First-principles data

SnGe2SeTe2 (P3m1), Br substituting for Se, 1 in 4
functional: optB88-vdW
calculated widest gap near the Fermi level: 0.623 eV
calculated gap between filled and empty levels: 0.000 eV

(100)-oriented rutile germanium dioxide surface (P4_2/mnm), 11.2 Å film
functional: DFT (LDA)
electron affinity: 6.7 eV

arsenic triselenide, neutral vacancy on the selenium sublattice (site 2 of 3) in a sheet, 30-atom cell
functional: DFT (PBE)
electron affinity: 4.5 eV

CrO2, (001) film, about 7 Å thick, with Se for the outermost O
functional: WC
net magnetic moment: 0.7 μB per atom

ordered PbGeS1.5Te1.5 (Cm)
functional: DFT (r2SCAN)
remark: doubtful: it includes the strain energy of another functional's geometry
formation energy: -0.1 eV per atom

(010)-oriented ordered MoAs0.5P0.5 surface (Pmc2_1), 6.4 Å film
functional: DFT (PBE)
surface energy: 2.2 J/m²

(11-20)-oriented AlIn2Sb2As surface (P3m1), 4.4 Å film
functional: DFT (PBE)
ionization potential: 4.9 eV

MoSeTe (Pm), Sb substituting for Mo (next to 2 Mo, 2 Se and 4 Te), 25% Sb
functional: PBE+D3(BJ)
lattice constant a: 6.117 Å
lattice constant b: 3.391 Å
mean distance from the doped site to its 8 nearest neighbours: 2.971 Å
change in volume per atom: 3.284 %

ordered In0.5Ga0.5P (P3m1)
functional: DFT (PBE)
lattice constant a: 4.051 Å
lattice constant c: 19.93 Å

2H-tantalum disulfide (P6_3/mmc), two-dimensional crystal, 2 layers
functional: DFT (LDA)
density of states within about 0.2 eV of the Fermi level: 0.737 states/eV per atom

Al4As3N (Pm-3m)
functional: PET-OMAD-S (machine-learned potential)
remark: doubtful: the cell and its end members may not have kept one structure
energy of mixing from AlN and AlAs in the Fm-3m structure: 512.2 meV/atom

LaYSiGeO7 (P1)
functional: DFT (PBE)
remark: doubtful: it includes the strain energy of another functional's geometry
energy of mixing from YLaSi2O7 and YLaGe2O7 in the C2 structure: 5.651 meV/atom

scandium monotelluride (P6_3/mmc), scandium-site yttrium, 25% Y
functional: DFT (r2SCAN)
density of states within about 0.4 eV of the Fermi level: 0.581 states/eV per atom

(010)-oriented SnHfO4 surface (Pnc2), 4.9 Å film
functional: DFT (r2SCAN)
electron affinity: 5.1 eV

rhombohedral germanium selenide, two-dimensional crystal, 1 layer
functional: rev-vdW-DF2
calculated smallest direct gap: 2.501 eV
measured: GeSe (Pnma): smallest direct gap 1.52 eV (nanostructure, 4 layers, diffuse reflectance)

hafnium nitride chloride (R-3m), under +1.6% of biaxial strain in the (0001) plane (on the ordered crystal's own axes)
functional: PBE+D3(BJ)
lattice constant a: 3.631 Å
lattice constant c: 27.34 Å
measured: unstrained HfNCl (R-3m): a = 3.577, c = 27.711 Å (single crystal, single-crystal X-ray diffraction)

ε-iron monosilicide (P2_13), silicon-site arsenic, 1 in 16
functional: DFT (PBE)
net spin moment of the cell: 1 μB
largest spin moment on one atom: 0.123 μB

ordered TlSe0.25S0.75 (Fmm2)
functional: PET-OMat-S (machine-learned potential)
highest zone-centre vibration of the computed cell: 269.4 cm⁻¹
energy of mixing from TlSe and TlS in the I4/mcm structure: 2.548 meV/atom

GeSi3 (Pmm2), P substituting for Si (site 2 of 3), under +1% of biaxial strain in the (100) plane ({110} on the underlying cubic axes), 1 in 24
functional: DFT (PBE)
remark: doubtful
substitution energy: 0.4 eV

Ni2TiBe (P4/mmm), titanium-site tungsten, 25% W
functional: DFT (PBE)
density of states within about 0.4 eV of the Fermi level: 0.612 states/eV per atom

GaSbTe3 (R3m), two-dimensional crystal, 1 layer
functional: PBE+D3(BJ)
remark: doubtful
work function: 4.9 eV

hexagonal diamond tin
functional: DFT (PBEsol)
lattice constant a: 4.610 Å
lattice constant c: 7.570 Å
density: 5.658 g/cm³
mean distance to the nearest neighbour: 2.825 Å
shortest distance between two atoms other than H: 2.825 Å
measured: Sn (white tin, I41/amd): density 7.28 g/cm³ (293 K)

AlNi2Nb (Fm-3m), niobium-site manganese, 1 in 8
functional: DFT (PBEsol)
lattice constant a: 5.905 Å
mean distance from the doped site to its 8 nearest neighbours: 2.565 Å
change in volume per atom: -0.980 %

(010)-oriented NiFeB2 surface (P2_1/m), 6.0 Å film
functional: DFT (PBEsol)
remark: doubtful
mean distance to the nearest neighbour: 1.910 Å
distance between the film's outermost nuclei: 4.434 Å
shortest distance between two atoms: 1.754 Å

FeGa3 (P42/mnm), Ge substituting for Ga (3-fold site), 4.17% Ge
functional: DFT (PBE)
remark: doubtful: the moment doesn't fit the electron count, so bands are partly filled on this k-mesh
net spin moment of the cell: 0.855 μB
largest spin moment on one atom: 0.357 μB

Pb3S2Se (C2/m), (100) surface, 6.4 Å film
functional: DFT (PBE)
ionization potential: 4.4 eV

pilsenite (Bi4Te3), neutral vacancy on the tellurium sublattice (3-fold site), 28-atom cell, Te-rich
functional: PBE+D3(BJ)
formation energy: 1.9 eV

ordered SnS0.5SeTe0.5 (P3m1), neutral vacancy on the sulfur sublattice, 24-atom cell
functional: revPBE+D3(BJ)
density of states within about 0.4 eV of the Fermi level: 0.233 states/eV per atom

ZrHf2SSe5 (Cm)
functional: r2SCAN+D3(BJ)
volume: 25 Å³ per atom

SnPb4S3Te2 (Cm), neutral Pb vacancy (site 2 of 4), 30-atom cell
functional: rev-vdW-DF2
mean outward shift of the defect site's first shell of neighbours: 0.039 Å
largest shift of a host atom: 0.173 Å

K2ClI (R-3m), (11-20) surface, 11.4 Å film
functional: HSE06@PBE
calculated band gap: 4.7 eV

ZrTiCN (R3m)
functional: DFT (PBEsol)
density of states within about 0.4 eV of the Fermi level: 0.325 states/eV per atom